crystal & symmetry & method & result & measured \\
\hline
O4 Sr2 Zr1 & No. 55 & DFT (PBE) & lattice constant a 6.089 Å; cell length b 10.35 Å; length of lattice vector c 3.404 Å; calculated density 5.114 g/cc; ⟨dNN⟩ 2.236 Å; minimum first-shell coordination distance d_min of Sr 2.504 Å & - \\
open-framework Si (Si24) & - & DFT (PBEsol) & lattice constant a 3.825 Å; cell length b 10.70 Å; length of lattice vector c 12.65 Å; calculated density 2.163 g/cc; ⟨dNN⟩ 2.339 Å; minimum first-shell coordination distance d_min of Si 2.335 Å & a = 3.815, b = 10.684, c = 12.628 Å (single crystal, 100 K, single-crystal X-ray diffraction, on the paper's own axes), density = 2.163 g/cm³ (Si24) \\